DFT results

TlCeP$_2$Se$_6$ (No. 14) by HSE06 → theoretical band gap 2.52 eV
NaCuHg$_2$F$_8$ (No. 65) by r2SCAN → theoretical band gap 1.20 eV
NpOSe (No. 129) by r2SCAN → theoretical band gap 0.00 eV
Bi$_2$Te$_3$ (No. 164) by HSE06 → theoretical band gap 1.02 eV [experiment: Bi2Te3 (rhombohedral, R-3m): band gap 0.14 eV (ceramic, 300 K, FTIR optical absorption)]
1T-VSeS by r²SCAN+rVV10 → theoretical band gap 0.00 eV
AgAl$_2$Te$_3$Br (No. 8) by HSE06 → theoretical band gap 2.11 eV
sulvanite Cu$_3$NbSe$_4$ (No. 215) by HSE06 → theoretical band gap 2.20 eV [experiment: band gap 2.13 eV (optical)]
SrCa$_2$Au$_3$ (No. 123) by r2SCAN → theoretical band gap 0.00 eV
Mg4Pd3Pt (R-3m) by r2SCAN → theoretical band gap 0.00 eV
C$_{14}$H$_{15}$N$_5$S (No. 2) by HSE06 → theoretical band gap 2.20 eV
BiMg2HfO6 (R3) by r2SCAN → theoretical band gap 0.22 eV
Sr$_2$LaPaS$_6$ (No. 146) by HSE06 → theoretical band gap 3.37 eV
RbAgCdTe$_2$ (No. 119) by HSE06 → theoretical band gap 1.73 eV
tetragonal LaNdCu₂O₂S₂ (No. 99) by HSE06 (remark: 4f levels left out) → theoretical band gap 2.87 eV
Rb$_3$ScPa$_2$Te$_6$ (No. 12) by HSE06 → theoretical band gap 0.00 eV
Zr$_6$RuIn (No. 148) by r2SCAN → theoretical band gap 0.00 eV
HfPN$_3$ (No. 15) by r2SCAN → theoretical band gap 2.74 eV
ZrV$_2$Ru$_5$B$_2$ (No. 127) by r2SCAN → theoretical band gap 0.00 eV
CuWO$_4$ (No. 14) by r²SCAN+U → theoretical band gap 1.71 eV [experiment: CuWO4 (P-1): optical gap 2.3 eV (from a fit that assumes an indirect gap, at room temperature, by optical absorption, on a single crystal)]
Rb$_2$TlZnCl$_5$ (No. 140) by HSE06 → theoretical band gap 5.18 eV
SnGeVO$_6$ (No. 102) by HSE06 → theoretical band gap 3.13 eV
C14H12O2Se (C2/c) by HSE06 → theoretical band gap 4.97 eV
Ta3NbGe2C2 (P3m1) by r2SCAN → theoretical band gap 0.00 eV
Sc$_3$Ga$_5$O$_{12}$ (No. 230) by HSE06 → theoretical band gap 5.45 eV